PET-OMat-S (machine-learned potential) predicts that Sc2InYN4 (P2/m) has an atomic volume of 12.7 Å³ per atom.
Experiment gives unstrained AgO4I (I41/a) a volume of 14.51 Å³/atom (diffraction). vdW-DF gives AgO4I (I-42m) (+1% biaxial strain in the (001) plane) an atomic volume of 17.8 Å³ per atom.
In experiments on MgH2 (P42/mnm), the volume is 10.27 Å³/atom (diffraction). PBEsol+D3(BJ)-ATM gives alpha-MgH2 (P42/mnm) an atomic volume of 9.8 Å³ per atom.
MACE-MPA-0 (machine-learned potential) predicts that PbZnSe2 (R-3m) (at 1 GPa) has an atomic volume of 23.7 Å³ per atom.
SevenNet-0+D3(BJ) (machine-learned potential) predicts that Al2AsPO8 (P222) (-1.6% biaxial strain in the (100) plane) has an atomic volume of 13.9 Å³ per atom.
PBE+D3(BJ) predicts that WVS2Se2 (P-6m2) has an atomic volume of 18.1 Å³ per atom.
DFT-PBE predicts that HfZrTiN3 (P3m1) (+1% uniaxial strain along [0001]) has an atomic volume of 11.2 Å³ per atom.
MACE-MPA-0 (machine-learned potential) predicts that Hf2ZrTaO8 (Amm2) has an atomic volume of 11.2 Å³ per atom.
Measurements on unstrained WN (P-6m2) find a volume of 10.23 Å³/atom (diffraction). DFT-PBEsol gives tungsten mononitride (P63mc) (+2% biaxial strain in the (0001) plane) an atomic volume of 11.9 Å³ per atom.
TPSS predicts that CoCu (Cmmm) has an atomic volume of 11.2 Å³ per atom.
Measurements on SnO2 (P42/mnm) find a volume of 11.92 Å³/atom (diffraction). PBE+D3(BJ) predicts that tin(IV) oxide (P6222) has an atomic volume of 23.0 Å³ per atom.
DFT-PBEsol gives BaSrOSe (P4/mmm) (at 4 GPa) an atomic volume of 24.9 Å³ per atom.
As measured, Na2S (Fm-3m) has a volume of 23.39 Å³/atom (diffraction). DFT (LDA) predicts that Na2S (Pnma) has an atomic volume of 20.1 Å³ per atom.
PET-OMat-S (machine-learned potential) predicts that ordered KTa0.5Nb0.5O3 (R3m) (+0.75% biaxial strain in the (0001) plane) has an atomic volume of 13.5 Å³ per atom.
PET-MAD-S 1.6 (machine-learned potential) gives Ag3Sn4 (Amm2) an atomic volume of 22.7 Å³ per atom.
rev-vdW-DF2 gives TiSnTe4 (P3m1) an atomic volume of 31.0 Å³ per atom.